First-principles data

## WF3 (R-3c)
HSE06 results
cell volume per atom: 15.7 A^3/atom

## CsPb2SnO6 (C2/m)
r²SCAN results
cell volume per atom: 21.3 A^3/atom

## MnS2 (R-3m)
r2SCAN+rVV10 results
cell volume per atom: 20.1 A^3/atom
expt.: MnS2 (Pa-3): volume = 18.76 Å³/atom (diffraction)

## Cu3O4 (Fm-3m)
r²SCAN results
cell volume per atom: 12.5 A^3/atom

## Cr5BS8 (F-43m)
r²SCAN results
cell volume per atom: 16.7 A^3/atom

## Li2VCl4 (Cmmm)
PBE results
cell volume per atom: 19.7 A^3/atom

## H2SiO (I41)
r2SCAN+D4 results
cell volume per atom: 12.7 A^3/atom

## LiIrB (Fddd)
PBE results
cell volume per atom: 12.6 A^3/atom
expt.: volume = 12.21 Å³/atom (diffraction)

## Mg24Al5 (I-43m)
PBEsol results
cell volume per atom: 21.9 A^3/atom

## CaMn(CO3)2 (P21/c)
r2SCAN+U results
cell volume per atom: 11.5 A^3/atom

## Ag2CO3 (C2/m)
optB86b-vdW results
cell volume per atom: 12.7 A^3/atom
expt.: Ag2CO3 (P21/m): volume = 12.57 Å³/atom (diffraction)

## Li4(B12H12)Cl2 (R-3)
r2SCAN+rVV10 results
cell volume per atom: 10.6 A^3/atom

## Li3RuO4 (P2/c)
r2SCAN+rVV10 results
cell volume per atom: 8.8 A^3/atom
expt.: volume = 8.96 Å³/atom (293 K, diffraction)

## PbMg(CO3)2 (R-3c)
r²SCAN results
cell volume per atom: 11.7 A^3/atom

## Fe2MoO4 (Imm2)
r²SCAN results
cell volume per atom: 11.0 A^3/atom

## Sc3CdN (Pm-3m)
r²SCAN results
cell volume per atom: 17.7 A^3/atom

## TaW2 (P-3m1)
r²SCAN results
cell volume per atom: 16.5 A^3/atom

## TlPO4 (I-4)
r²SCAN results
cell volume per atom: 16.3 A^3/atom
expt.: TlPO4 (Cmcm): volume = 12.73 Å³/atom (diffraction)

## NaBa2InS4 (Ama2)
r2SCAN+rVV10 results
cell volume per atom: 25.9 A^3/atom

## Ce3Y4O12 (P-1)
r²SCAN results
cell volume per atom: 14.4 A^3/atom

## MnHfO3 (Pnma)
r²SCAN results
cell volume per atom: 11.7 A^3/atom

## LiYSn (Pnma)
r²SCAN results
cell volume per atom: 23.2 A^3/atom

## CaNiGe2 (Cmcm)
r²SCAN results
cell volume per atom: 18.2 A^3/atom

## CrF2 (P21/c)
HSE06+D3 results
cell volume per atom: 12.9 A^3/atom
expt.: volume = 12.96 Å³/atom (diffraction)